First-principles data

Crystal & Symmetry & Theory & Enthalpy of formation [eV per atom] & measured \\
\hline
CaAuIn4 & Cmcm & r2SCAN & -0.43 & - \\
Mg₂Pd₄Cu₃ & C2/m, no. 12 & r2SCAN & -0.37 & - \\
Mg₃FeO₄ & P2₁/m, no. 11 & r2SCAN+U & -2.63 & - \\
RaHf(BO₃)₂ & R3̄c, no. 167 & r2SCAN & -3.19 & - \\
TiMnCoGa & Pmmm, no. 47 & r2SCAN & -0.30 & - \\
half-Heusler ZrNiGe & - & r2SCAN & -0.85 & - \\
Ba₄CaPa₃O₁₂ & Im3̄m, no. 229 & r2SCAN & -3.50 & - \\
Rb3Ca2USe6 & C2/m & r2SCAN+rVV10 & -1.79 & - \\
RbPtUTe3 & Cmcm & r2SCAN+rVV10 & -0.93 & - \\
La₂BeSiN & P2₁/m, no. 11 & r2SCAN & -1.03 & - \\
Cs₂Tl₃Pb & C2/c, no. 15 & r2SCAN & -0.20 & - \\
Ca(AsF6)F & P-1 & r2SCAN & -2.96 & - \\
Rb3TeF & Pm-3m & r2SCAN+rVV10 & -1.94 & - \\
manganese(II) selenide & P6₃mc, no. 186 & r2SCAN & -0.94 & MnSe (Fm-3m): formation enthalpy = -156.5 kJ/mol (powder, 298 K, Knudsen effusion at 1414-1628 K) \\
La₅Rh₂Ga₅ & C2/m, no. 12 & r2SCAN & -0.70 & - \\
CsCu₂TcI₈ & C2/m, no. 12 & r2SCAN+U+rVV10 & -0.48 & - \\
LaPtBN & P4/nmm, no. 129 & r2SCAN & -1.25 & - \\
Nb₁₂RuAu₃ & Pmmm, no. 47 & r2SCAN & -0.16 & - \\
Rb₃Np₂PuS₆ & C2/m, no. 12 & r2SCAN+rVV10 & -1.94 & - \\
MnHBr₄ & P1̄, no. 2 & r2SCAN+U+rVV10 & -0.66 & - \\
Ni₃Cu & P6₃/mmc, no. 194 & r2SCAN & 0.07 & - \\
MnRh4AuGa2 & P4/mmm & r2SCAN & -0.45 & - \\
ZnCo₃Fe₈O₁₆ & P4̄m2, no. 115 & r2SCAN+U & -1.62 & - \\
Y3AgAl2 & P4/mmm & r2SCAN & -0.40 & - \\
Tl8NpS6 & R-3 & r2SCAN+rVV10 & -0.71 & - \\
C11H24BrNO2 & P-1 & r2SCAN+rVV10 & -0.29 & - \\
TlFeBr₄ & Pnna, no. 52 & r2SCAN+U+rVV10 & -0.77 & - \\
CeAu4Cd2 & I4/mmm & r2SCAN & -0.55 & - \\
LaAu₃Sn₂ & Immm, no. 71 & r2SCAN & -0.54 & - \\
V₂Pd₃Au₂ & P1̄, no. 2 & r2SCAN & -0.16 & - \\
TiCo₂Pt & P4/mmm, no. 123 & r2SCAN & -0.49 & - \\
In₂TiF₆ & P3̄m1, no. 164 & r2SCAN+U & -2.85 & - \\